Formula, Space group, Theory, K_0 [GPa], experimental value
YIn3N4, Pm-3m, WC, 164, -
TaSi2, I4/mmm, DFT (PBEsol), 192, "TaSi2 (P6422): bulk modulus = 192.5 GPa (295 K, resonant ultrasound spectroscopy)"